DFT results

LiCrO2 [Cmc21] by r2SCAN+U -> formation energy per atom -2.4 eV per atom
RbBaPO<sub>4</sub> [Pnma] by HSEsol -> formation energy per atom -2.8 eV per atom
TiTaAlC [P-3m1] by r2SCAN meta-GGA -> formation energy per atom -0.7 eV per atom
Li3MnFe2F12 [Imm2] by r2SCAN+U -> formation energy per atom -2.9 eV per atom
BaMn<sub>2</sub>O<sub>3</sub> [Immm] by DFT (PBE) -> formation energy per atom -1.8 eV per atom
Y<sub>7</sub>FeGe [Immm] by DFT (PBE) -> formation energy per atom -0.2 eV per atom
CsCdBr<sub>3</sub> [I4/mcm] by r2SCAN meta-GGA -> formation energy per atom -1.5 eV per atom; vs lab value: CsCdBr3 (P63/mmc): formation enthalpy = -743 kJ/mol (powder, 298.1 K, solution calorimetry)
La2Be2TiO7 [P-421m] by r2SCAN meta-GGA -> formation energy per atom -3.4 eV per atom
Ag<sub>2</sub>F<sub>5</sub> [P4/m] by r2SCAN meta-GGA -> formation energy per atom -1.2 eV per atom
SrCaPb [Pnma] by r2SCAN meta-GGA -> formation energy per atom -0.8 eV per atom
La<sub>3</sub>Ac<sub>3</sub>Sb<sub>2</sub>Se<sub>6</sub> [R3] by r2SCAN+rVV10 -> formation energy per atom -2.1 eV per atom
YbGa [I4/mmm] by r2SCAN meta-GGA -> formation energy per atom -0.6 eV per atom
Fe<sub>2</sub>WGe [Fm-3m] by DFT (PBE) -> formation energy per atom 0.1 eV per atom
VWCl5 [C2/m] by r2SCAN+U+rVV10 -> formation energy per atom -1.3 eV per atom
Tl<sub>4</sub>GeTe<sub>4</sub> [P-42<sub>1</sub>c], no spin by r2SCAN+rVV10 -> formation energy per atom -0.2 eV per atom
La2LuAlO6 [P21/c], no spin by r2SCAN meta-GGA -> formation energy per atom -3.7 eV per atom